First-principles data

According to HISS, the BaCoTe2O8 (100) surface [C2/m] (film thickness 4.2 Å) (remark: doubtful) has an ionization energy of 7.41 eV.
At the LDA level, Ba$_3$Al$_4$ [Immm, No. 71] (remark: doubtful: it includes the strain energy of another functional's geometry) shows an energy of formation of -0.21 eV/atom.
At the PBEsol+D3(BJ) level, a Se-on-P substitution ($\mathrm{Se_{P}}$) in HgAsP [R3m, No. 160] (1 in 16) (remark: doubtful: it includes the strain energy of another functional's geometry) shows a substitution energy of -0.97 eV.
At the HSE06 level, RaF2 [Fm-3m] shows a volume of 21.8 Å³/atom. Experimentally, it has a volume of 21.52 Å³/atom (diffraction).
At the HSE06 level, neutral antisite Zn on the Y sublattice ($\mathrm{Zn_{Y}}$) in YZnIn$_6$ [P4/mmm, No. 123] (32-atom cell, from the pure elements) (remark: doubtful: it includes the strain energy of another functional's geometry) shows a defect formation energy of 2.32 eV.
At the MS-PBEl level, Na substituting for Ta in TaCo2Al [Fm-3m] (1 in 8) shows a density of states within about 0.4 eV of the Fermi level of 0.316 states/eV per atom, a spin polarisation near the Fermi level of 80.98 %, a net spin moment of the cell of 12 μB and a largest spin moment on one atom of 0.995 μB.
At the HISS+SOC level, a KRhSe$_2$(10$\bar{1}$0) slab [P$\bar{3}$m1, No. 164] (6.6 Å film) (remark: doubtful: it includes the strain energy of another functional's geometry) shows a surface energy of 0.62 J/m2.
At the HSE12 level, the (110) surface of In6HgTe4 [P-1] (12.1 Å film) (remark: doubtful: this k-mesh is coarse for a metal) shows a work function of 4.42 eV.
According to GFN1-xTB (tight binding), B$_4$P$_3$As [I$\bar{4}$2m, No. 121] has a calculated band gap of 1.84 eV.
According to HSE06, a LaPt$_4$CuGa$_2$(11$\bar{2}$0) slab [R$\bar{3}$m, No. 166] (6.4 Å film) has a work function of 4.34 eV.
At the HISS level, a sheet of tin(II) selenide [P2$_1$/m, No. 11] (2 layers) (remark: doubtful: the cells may differ in a second way, such as a distortion that only some of them made, so their differences needn't come from the stated change) shows an electron affinity of 3.38 eV. In the lab, SnSe (orthorhombic (GeS-type, Pnma)) shows an electron affinity of 4.03 eV ((100) face, photoemission plus optical absorption).
According to PBEsol, a neutral interstitial H atom ($\mathrm{H_{i}}$) in Ca$_2$Pt$_4$NiGe$_3$ [P$\bar{4}$m2, No. 115] (30-atom cell) has a density of states within about 0.4 eV of the Fermi level of 0.562 states/eV per atom.
According to r2SCAN, Ga substituting for Hg in Ag2HgSnSSe3 [Cm] (1 in 4) has a substitution energy of -0.50 eV.
At the mBEEF level, BaHf3N4 [P63/mmc] shows a density of states within about 0.4 eV of the Fermi level of 0.263 states/eV per atom.
At the PBEsol+DMFT level, PdBiS [P2$_1$3, No. 198] shows a largest lasting moment of a d shell in the paramagnet of 0.027 μB and a largest instantaneous moment of a d shell of 0.803 μB.
At the PBEsol level, an In-on-Al substitution ($\mathrm{In_{Al}}$) in AlBP$_2$ [Pmn2$_1$, No. 31] (1 in 8) shows a substitution energy of 1.24 eV.
According to PBEsol, CaH4O2Br2 [C2/m] has an onset of strong absorption (10 per μm) of 5.436 eV, a reflectance at 589 nm of 6.704 %, a refractive index at 589 nm of 1.699, an extinction coefficient at 589 nm of 0.000, a refractive index at 193 nm of 2.298 and an extinction coefficient at 193 nm of 0.495.
At the r2SCAN level, a Pb-on-Bi substitution ($\mathrm{Pb_{Bi}}$) (site 2 of 3) in La$_2$RhBi$_4$ [P$\bar{4}$m2, No. 115] (1 in 16) shows a density of states within about 0.4 eV of the Fermi level of 0.667 states/eV per atom.
At the PBEsol+D3(BJ) level, a sheet of TeAsI [P2$_1$/m, No. 11] (3 layers) shows an ionization energy of 5.42 eV.
According to LDA (VWN), rock-salt silver monochloride [Fm$\bar{3}$m, No. 225] has a calculated widest gap near the Fermi level of 0.615 eV and a calculated gap between filled and empty levels of 0.615 eV. Experimentally, it has a band gap of 3.2 eV (indirect).
At the PBEsol level, Co substituting for Ni in TiNiP [Pnma] (1 in 8) shows a substitution energy of -0.22 eV.
At the r2SCAN+SOC level, a Ba-on-La substitution ($\mathrm{Ba_{La}}$) (14-fold site) in La$_3$Ir$_2$ [R$\bar{3}$, No. 148] (1 in 18) shows a density of states within about 0.4 eV of the Fermi level of 0.726 states/eV per atom.
At the r2SCAN+D3(BJ)-ATM+SOC level, ScTlGeBr6 [P312] (remark: doubtful) shows a hole mass (harmonic mean over directions) of 4.098 m_e.
At the r2SCAN+SOC level, InB$_4$P$_5$ [Imm2, No. 44] shows a density of states within about 0.4 eV of the Fermi level of 0.052 states/eV per atom.
At the MGGAC level, a vanadium-on-Cr substitution in CrRu$_2$Sn [R$\bar{3}$m, No. 166] (1 in 8) (remark: doubtful: the average over energy may be far from the value at the Fermi level itself, and can even change the other way) shows a density of states within about 0.4 eV of the Fermi level of 0.440 states/eV per atom.
According to HSE06, a neutral N self-interstitial ($\mathrm{N_{i}}$) in ordered Sc$_{0.4}$Ga$_{0.2}$Al$_{0.4}$N [Imm2, No. 44] (50-atom cell, from the pure elements) (remark: doubtful: it includes the strain energy of another functional's geometry) has a defect formation energy of 2.16 eV.
According to HISS, Pb substituting for In (site 7 of 7) in In7AsSb6 [Cm] (1 in 21) has a density of states within about 0.4 eV of the Fermi level of 0.077 states/eV per atom.
At the GAM level, a HgGeSb$_2$(110) slab [I$\bar{4}$2d, No. 122] (6.7 Å film) shows a density of states within about 0.2 eV of the Fermi level of 0.276 states/eV per atom.
According to HSE06+D3, ordered Al$_{0.25}$In$_{0.75}$Br$_3$ [C2, No. 5] has a density of 4.363 g/cm³, a mean distance to the nearest neighbour of 2.607 Å, a lattice constant a of 13.27 Å, a lattice constant b of 11.60 Å, a lattice constant c of 6.685 Å and a β of the conventional cell of 100.2 °.
According to rVV10, a sheet of MoReS4 [Cm] (1 layer) has a cleavage energy of 0.47 J/m2.
According to PBEsol, a Hf$_5$CuZn$_4$(110) slab [P4/mmm, No. 123] (9.2 Å film) has a surface energy of 1.97 J/m2.
At the PBEsol level, Au8Ag3Al2 [Cmmm] (remark: without LO-TO splitting) shows a top optical phonon of 323 cm-1.